Simulation summary

Compound	Symmetry	System	Functional	Remark	Result	measured
cubic perovskite BaZrO₃	-	+1.6% isotropic strain within the (110) plane	HSE06@PBE	-	calculated minimum direct energy gap 5.052 eV	unstrained BaZrO3 (cubic perovskite, Pm-3m): smallest direct gap = 4.86 eV (UV-visible transmittance)
TaSbO₅	I4mm	-	LDA	-	me* 0.91 m₀	-
hafnium sulfide HfS₂	P3̄m1	lattice fixed to that of HfSe₂	PBE+D3(BJ)	-	bulk modulus K 18 GPa	unstrained HfS2 (P-3m1): bulk modulus = 31.9 GPa
Cd₃SeTe₂	P3m1	uniaxial [0001] strain of -1%	r2SCAN	-	cell volume per atom 33.0 Å³ per atom	-
indium aluminum phosphide InAl₇P₈	R3m	-	PBEsol	-	me* 0.33 m₀	-
cobalt sulfide CoS	P6₃/mmc	under 2 GPa pressure	rSCAN	doubtful	mean carrier speed at the Fermi energy 3.201 10⁵ m/s	-
Ag	Fm-3m	-	PBE	-	single-crystal elastic constant C44 43.75 GPa; VRH Poisson's ratio 0.359; vL (polycrystal) 3.617 km/s; transverse acoustic velocity vT in polycrystalline form 1.696 km/s; Debye temperature ΘD from the average sound velocity 217.6 K	C44 = 45.4 GPa (fcc, single crystal, 298 K, adiabatic), Poisson's ratio = 0.37 (fcc, 298 K), longitudinal speed of sound = 3.65 km/s (isotropic), transverse speed of sound = 1.66 km/s (polycrystal), Debye temperature = 212 K (fcc, at T near the Debye temperature, x-ray diffraction)
WMoSe₂Te₂	P6̄m2	(0001) in-plane biaxial strain of +1%, no out-of-plane cell relaxation	HSE06@PBE	doubtful: the step to a band edge, which was taken from another method's bands, may not hold here	calculated minimum direct energy gap 1.190 eV	-
niobium molybdenum nitride NbMoN₂	P3̄m1	(0001) in-plane biaxial strain of +3%, no out-of-plane cell relaxation	PET-MAD-S 1.6 (machine-learned potential)	-	strain energy 36.20 meV per atom; average in-plane stress (tensile positive) 17.63 GPa	-
Fe-Pt-Ni compound FePt₂Ni	P2/m	-	PBEsol	-	D(E) averaged from about 0.2 eV below to about 0.2 eV above EF 0.954 states/eV per atom; mean carrier speed at the Fermi energy 3.438 10⁵ m/s; spin polarisation of the electronic states near the Fermi level -60.20 %; largest single-site spin moment (m_max) 2.980 μB; direction-averaged Drude plasma frequency 6.231 eV; ρ0λ averaged over transport directions 7.262 10⁻¹⁶ Ω m²	-
RuCoPt2Si8	P4mm	-	LDA	doubtful: it includes the strain energy of another functional's geometry	formation energy -0.50 eV/atom	-
YAlO3	R32	+2.4% uniaxial strain along [1-100]	r2SCAN	-	me* 0.54 m₀	-
VSeTe	-	free-standing 2D crystal, uniaxial strain of +3% parallel to the shortest primitive vector	r²SCAN+rVV10	-	E_vac − E_VBM 5.63 eV	-
LaPt2Si	R-3m	on the lattice of LaNi2Si	PBEsol	-	calculated electronic band gap 0.00 eV	-
Pd2Se3S	Pc	at 1 GPa	r2SCAN	-	D(E) averaged from about 0.4 eV below to about 0.4 eV above EF 0.269 states/eV per atom	-
Ga4P2AsSb	Cm	+2.25% shear strain between [100] and [010]	PET-MAD-S 1.6 (machine-learned potential)	-	strain energy 1.243 meV per atom; τ_shear 0.755 GPa	-
BaSrHfTiO₆	P4/nmm	-2.25% isotropic strain within the (001) plane	CHGNet 0.3.0 (machine-learned potential)	-	cell volume per atom 13.3 Å³ per atom	-
alpha-SnO	P4/nmm	-	LDA	-	D(E) averaged from about 0.2 eV below to about 0.2 eV above EF 0.059 states/eV per atom	-
lithium tin manganese oxide Li₅Sn₂Mn₅O₁₂	C2	-	r2SCAN	-	magnetic moment 1.00 μ_B/atom	-
3C-SiC	F-43m	+1.5% uniaxial strain along [110]	WC	-	calculated minimum direct energy gap 4.332 eV	unstrained SiC (cubic, F-43m): smallest direct gap = 6.0 eV (300 K)
LiCuO2	C2/m	-	PBEsol	-	d_min(Li–first shell) 2.096 Å; longest center-to-vertex distance in the Li coordination polyhedron 2.124 Å	-
vanadium tungsten oxide V₃WO₈	P2/m	-	SevenNet-l3i5 (machine-learned potential)	doubtful: it relaxed to a cell whose proportions differ from the given one's by over 8%	Voigt–Reuss–Hill shear modulus 69.92 GPa; Hill Young's modulus EH 186.5 GPa	-
Sr-Ti-Ni-Bi compound SrTiNi₂Bi₂	R3m	(0001) in-plane biaxial strain of +1.6%, no out-of-plane cell relaxation	PBEsol	-	average distance from each atom to its closest neighbor 2.580 Å; d_min(Ti–first shell) 2.270 Å; longest center-to-vertex distance in the Ti coordination polyhedron 2.270 Å	-
Na₂GeO₃	Cmc2₁	-	r2SCAN	-	ρ_calc 3.365 g cm⁻³; average distance from each atom to its closest neighbor 1.924 Å; unit-cell parameter a 10.85 Å; b lattice parameter 6.210 Å; unit cell dimension c 4.879 Å; mean bond length between the Ge site and its 4 nearest neighbours 1.770 Å	density = 3.31 g/cm³ (orthorhombic), a = 10.845, b = 6.224, c = 4.918 Å (diffraction, on the paper's own axes)